Computed values

Q: What does MACE-MPA-0 (machine-learned potential) give for WCuO4 (P-1) (+0.5% axial strain in the [010] direction)?
A: The V/N is 11.9 Å³/atom.
Experiment gives unstrained WCuO4 (P-1) a volume of 11.02 Å³/atom (diffraction).

Q: What does PBEsol give for MgZnO2 (R-3m) (-3% biaxial strain in the (0001) plane)?
A: The out-of-plane strain ε_⊥ for the (0001) orientation is 1.892 %.

Q: What does SCAN give for LiNaO (P63/mmc)?
A: The CBM effective mass is 0.45 m_e.

Q: What does LDA give for MoAg (Cmmm) (+1.6% biaxial strain in the (001) plane)?
A: The V/N is 15.6 Å³/atom.

Task: estimate the LDA result for Hf2ZrTaSe8 (P2/m) (+1% uniaxial strain along [010]) (remark: doubtful).
Answer: average DOS within approximately ±0.4 eV of the Fermi level 0.280 states/eV per atom

Task: estimate the PBEsol result for ordered Hf0.125Ti0.875N (P2/m) (under biaxial strain of -1.5% in the (100) plane).
Answer: a 5.256 angstrom, lattice parameter b 2.959 angstrom, c 9.810 angstrom, density ρ 6.916 g/cm3, mean nearest-neighbor separation 2.088 angstrom and distance from titanium to the closest atom in its first coordination shell 2.075 angstrom

Task: estimate the PBEsol result for ZnCa2N2 (I4/mmm) (in the Sr2ZnN2 lattice) (remark: without LO-TO splitting).
Answer: highest phonon wavenumber at q = 0 (without LO–TO splitting) 632 cm⁻¹

Q: What does PBEsol give for NbZrPb2O6 (P4/mmm)?
A: The V/N is 13.7 Å³/atom.

Q: What does PBE give for Ni4Pt3 (C2/m) (FM state)?
A: The a is 11.41 angstrom, the lattice parameter b is 2.695 angstrom, the c is 6.411 angstrom, the density ρ is 14.76 g/cm3, the mean nearest-neighbor separation is 2.534 angstrom and the lattice parameter β (conventional cell) is 110.6 deg.

Task: estimate the LDA result for WTaS2Se2 (P3m1).
Answer: average DOS within approximately ±0.2 eV of the Fermi level 0.440 states/eV per atom

Task: estimate the LDA result for Rb6InAlO6 (Cm) (remark: doubtful).
Answer: directionally averaged hole effective mass (harmonic mean) 6.364 m_e

Task: estimate the GW (G₀W₀@PBE) result for RePb2LiO6 (Fm-3m).
Answer: calculated minimum direct band gap 2.214 eV

Q: What does GFN1-xTB (tight binding) give for TiO2 (P3121) (+1% biaxial strain in the (0001) plane)?
A: The energy relative to the unstrained structure is 0.628 meV/atom and the mean in-plane stress (negative in compression) is 0.587 GPa.

Q: What does GW (G₀W₀@PBEsol) give for 2H-InCuO2?
A: The calculated minimum direct band gap is 1.947 eV.

Q: What does PBEsol give for TaTi2C3 (P-6m2)?
A: The average DOS within approximately ±0.4 eV of the Fermi level is 0.267 states/eV per atom.

Q: What does SevenNet-l3i5 (machine-learned potential) give for Hf3ZrO8 (Pmm2) (+1% uniaxial strain along [010])?
A: The energy relative to the unstrained structure is 0.692 meV/atom and the applied uniaxial stress (σ > 0 for tension) is 1.949 GPa.